Within DFT-r2SCAN, Ca2LaRuC4 (C2/m) is found to have a B0 of 77 GPa.
Within DFT-r2SCAN, Hf5Sb9 (hafnium antimonide) (P4/n) is found to have a B0 of 92 GPa.
InGaS3 (indium gallium sulfide) (Cmc21) was studied in r2SCAN+rVV10, where its B0 equals 40 GPa.
Within DFT-r2SCAN, Ca2RhPd3Ge4 (calcium rhodium palladium germanide) (P-4m2) is found to have a B0 of 107 GPa.
Within DFT-r2SCAN, LiAlO2 (I41/amd) is found to have a B0 of 171 GPa.
Within DFT-r2SCAN, beta-indium sulphide is found to have a B0 of 57 GPa. When it is measured, the bulk modulus is 57 GPa (powder, 300 K, synchrotron X-ray diffraction in a diamond anvil cell).
Ba3Zn4Ge4 (barium zinc germanide) (Immm) was studied in DFT-r2SCAN, where its B0 equals 51 GPa.
Within DFT-r2SCAN, Sr(NO2)2·H2O (P21) is found to have a B0 of 36 GPa.
Y6As3PS2 (C2/m) was studied in DFT-r2SCAN, where its B0 equals 88 GPa.
Within DFT-r2SCAN, chalcopyrite magnesium silicon arsenide is found to have a B0 of 66 GPa.
Nb4SiSb2 (I4/mcm) was studied in DFT-r2SCAN, where its B0 equals 131 GPa.
CaAl2Ge2O8 (P-3) was studied in DFT-r2SCAN, where its B0 equals 100 GPa.
YGaAl2 intermetallic (P4/mmm) was studied in DFT-r2SCAN, where its B0 equals 77 GPa.
CaY3Mn4O12 (calcium yttrium manganese oxide) (Pm) was studied in r2SCAN+U, where its B0 equals 180 GPa.
TiCoNiCu intermetallic (Pmmm) was studied in DFT-r2SCAN, where its B0 equals 204 GPa.
ScPd4In3 intermetallic (I4/mmm) was studied in DFT-r2SCAN, where its B0 equals 133 GPa.
La6Zn23 intermetallic (Fm-3m) was studied in DFT-r2SCAN, where its B0 equals 66 GPa.
Within DFT-r2SCAN, melilite-type Ba2ZnGe2O7 is found to have a B0 of 84 GPa.
Zr3Ti2Si3 (zirconium titanium silicide) (P63/mcm) was studied in DFT-r2SCAN, where its B0 equals 139 GPa.
Within DFT-r2SCAN, La2AgZn3Ga4 intermetallic (P-4m2) is found to have a B0 of 80 GPa.
Within r2SCAN+rVV10, Ba3Sb2 (tribarium diantimonide) (P-3m1) is found to have a B0 of 29 GPa.
Within DFT-r2SCAN, D022 VPd3 is found to have a B0 of 185 GPa. Experiment gives VPd3 (alloy, Fm-3m) a bulk modulus of 179.7 GPa (ultrasonic sound velocities at 10 MHz).
Within DFT-r2SCAN, TaMnFeCo intermetallic (F-43m) is found to have a B0 of 207 GPa.
Within r2SCAN+rVV10, Al2SeS2 (I41md) is found to have a B0 of 34 GPa.